Simulation summary

PBE+D2 predicts that Cr2Te3 (space group R-3) has an electronic DOS in a window of about ±0.2 eV centered on the Fermi energy of 0.303 states/eV per atom, a spin polarization near the Fermi level of 83.27 % and a largest on-site spin moment of 3.133 μB. In experiments on Cr2Te3 (trigonal, Cr-deficient NiAs-type, P-31c), the ordered moment is 2.6 μB (for Cr, neutron diffraction).

PBE gives iron monoboride (FeB) (space group Pnma) an electronic DOS in a window of about ±0.2 eV centered on the Fermi energy of 0.746 states/eV per atom, a spin polarization near the Fermi level of -67.21 % and a largest on-site spin moment of 1.276 μB. Experimentally, FeB (Pnma) has an ordered moment of 1.1 μB (for Fe, 4 K, magnetisation).